Simulation summary

## Al5BN3Sb3 (space group Cm), at 3 GPa
DFT (r2SCAN) results
average DOS within approximately ±0.4 eV of the Fermi level: 0.188 states/eV per atom

## Zn3SSeTe (space group P3m1), -3% biaxial strain in the (11-20) plane
Stillinger-Weber (force field) results
E_strained − E_unstrained: 19.49 meV/atom
mean biaxial stress (tension positive): -4.350 GPa

## YRu2Si2 (space group I4/mmm)
DFT (r2SCAN) results
average DOS within approximately ±0.2 eV of the Fermi level: 0.450 states/eV per atom

## Na2Li2OSe (space group R-3m), on the lattice of Na2Li2OTe
r²SCAN+D3(BJ) results
calculated direct band gap: 1.689 eV

## TaW3CN3 (space group P3m1)
DFT (PBE) results
formation energy: -0.48 eV atom⁻¹

## NbVN2 (space group P-6m2)
DFT (PBEsol) results
average DOS within approximately ±0.4 eV of the Fermi level: 0.176 states/eV per atom
relative energy vs. Pmm2 ordering: 0.983 meV/atom

## Ga4S3Te3 (space group Cm)
PBE+D3(BJ) results
density: 5.156 g/cc
mean nearest-neighbour distance: 2.413 Å
length of lattice vector a: 19.00 Å
cell parameter along the b axis: 3.883 Å
unit cell dimension c: 6.625 Å
angle β between the conventional lattice vectors a and c: 92.93 deg

## NiO2 (nickel dioxide), 2D sheet, +3% biaxial strain in its plane
DFT (PBEsol) results
E_strained − E_unstrained: 22.07 meV/atom
average in-plane stress (tensile positive): 5.069 N/m

## heazlewoodite (trinickel disulfide), -1.6% uniaxial strain along [11-20]
DFT (PBEsol) results
average DOS within approximately ±0.2 eV of the Fermi level: 0.385 states/eV per atom
E_strained − E_unstrained: 1.684 meV/atom
axial stress under uniaxial loading (tensile positive): -2.524 GPa

## tetragonal zirconium oxysulfide (space group P4/nmm), +3% uniaxial strain along [110]
DFT (PBEsol) results
minimum optical phonon frequency ω_min at the Γ point (imaginary modes negative): 162.5 1/cm

## Ga2Te5 (digallium pentatelluride) (space group I4/m)
DFT (PBEsol) results
minimum optical phonon frequency ω_min at the Γ point (imaginary modes negative): 60.69 1/cm

## Ga2AlBAs4 (space group P3m1)
DFT-LDA results
calculated Eg: 0.00 eV

## Ag3Sb (space group P-6m2), +1% biaxial strain in the (0001) plane
LAK results
remark: doubtful
average DOS within approximately ±0.2 eV of the Fermi level: 0.320 states/eV per atom
average Fermi velocity: 10.42 10⁵ m/s

## GeSi5N8 (space group I-4), -0.8% biaxial strain in the (001) plane
DFT (PBE) results
mean atomic volume: 10.0 Å³ per atom

## YGaAl2N4 (space group P-42m), +3.6% shear strain between [110] and [001]
RPBE results
reciprocal of the direction-averaged inverse hole effective mass: 1.633 m_e

## PdMoSe4 (space group P2/m)
rev-vdW-DF2 results
mean atomic volume: 20.9 Å³ per atom

## Ag (space group Fm-3m)
EAM (force field) results
G_VRH: 29.86 GPa
VRH-averaged elastic modulus E: 81.77 GPa
elastic stiffness c11: 124.8 GPa
elastic stiffness c12: 93.83 GPa
elastic stiffness c44: 46.28 GPa
Poisson's ratio (Voigt–Reuss–Hill average): 0.369
experiment: shear modulus 27 GPa (isotropic), Young's modulus 82.7 GPa (fcc), C11 120 GPa (fcc, single crystal, 298 K), C12 93.67 GPa (single crystal, 293 K, adiabatic), C44 44.3 GPa (single crystal, 293 K, ultrasonic), Poisson's ratio 0.37 (polycrystal, 295 K)

## alpha-stannous oxide (space group P4/nmm)
PBE+D3(BJ) results
remark: without LO-TO splitting
highest optical phonon frequency at Γ: 454 1/cm

## ScBiSb2Te6, 2D sheet, +1% biaxial strain in its plane
hybrid DFT (HSE06) results
remark: doubtful
IP: 5.16 eV

## HfSiO4 (hafnium orthosilicate) (space group Ima2), at 3 GPa
WC results
calculated Eg: 4.55 eV
experiment: HfSiO4 (amorphous) at ambient pressure: band gap 6.0 eV

## BiSbSe3, 2D sheet, -1.2% biaxial strain in its plane
hybrid DFT (HSE06) results
remark: doubtful
IP: 6.09 eV

## Y2ScAlN4 (space group P2/m)
PET-MAD-S 1.6 (machine-learned potential) results
minimum optical phonon frequency ω_min at the Γ point (imaginary modes negative): -72.92 1/cm

## NaMgNdHg (space group F-43m)
DFT (PBEsol) results
remark: not the ground state
magnetization M: 1.03 μB/atom

## nitratine (NaNO3) (space group R-3c), +2.4% biaxial strain in the (0001) plane, other dimensions held
PBE+D3 results
E_strained − E_unstrained: 3.807 meV/atom
mean biaxial stress (tension positive): 1.850 GPa